Calculated properties

| formula | space group | system | experiment | method | remark | volume per atom [Å3/atom] |
|---|---|---|---|---|---|---|
| ordered Mg0.25Cd0.75Se0.25S0.25Te0.5 | Pm | - | - | DFT-PBEsol | - | 29.7 |
| NbNi | P4/mmm | - | - | hybrid DFT (HSE06) | - | 13.9 |
| Ga3LaRh | Fmm2 | - | - | DFT (r2SCAN) | - | 19.8 |
| titanium trisulfide | Cmcm | (010) biaxial strain, ε = -0.75% | unstrained TiS3 (P21/m): volume 18.12 Å³/atom (293 K, diffraction) | GFN1-xTB (tight binding) | doubtful: it relaxed to a cell whose proportions differ from the given one's by over 8% | 16.0 |
| ScHf4Ti | Amm2 | - | - | PET-OMat-S (machine-learned potential) | - | 21.7 |
| dolomite (C2CaMgO6) | - | - | volume 10.67 Å³/atom (diffraction) | hybrid DFT (HSE06) | - | 10.7 |
| TaTi3Sb2P2 | P3m1 | - | - | optB86b-vdW | - | 18.0 |
| P2Pt3 | P-4m2 | - | - | BEEF-vdW | - | 16.1 |
| B6PSb5 | P31m | - | - | DFT-PBEsol | - | 16.6 |
| Ga8As5Sb3 | R3m | - | - | DFT-PBEsol | - | 24.9 |
| cesium | R-3m | - | Cs (Im-3m): volume 111.66 Å³/atom (78 K, diffraction) | PET-OMAD-S (machine-learned potential) | - | 114.1 |
| Mg2Pd3Sc | P4/mmm | - | - | MACE-MPA-0 (machine-learned potential) | - | 16.8 |